CaF2 (space group P4_2/mnm)
functional: PET-MAD-S 1.6+D3(BJ) (machine-learned potential)
volume per atom: 15.8 Å3/atom
observed: CaF2 (Fm-3m): volume = 13.59 Å³/atom (diffraction)

Mg2CdZnO4 (space group R3m), under an applied pressure of 1.5 GPa
functional: PBE
volume per atom: 10.6 Å3/atom

WMo3O12 (space group Pm)
functional: rev-vdW-DF2
volume per atom: 12.7 Å3/atom

rocksalt ZrN (space group Fm-3m)
functional: AM05
volume per atom: 11.8 Å3/atom
observed: volume = 11.99 Å³/atom (diffraction)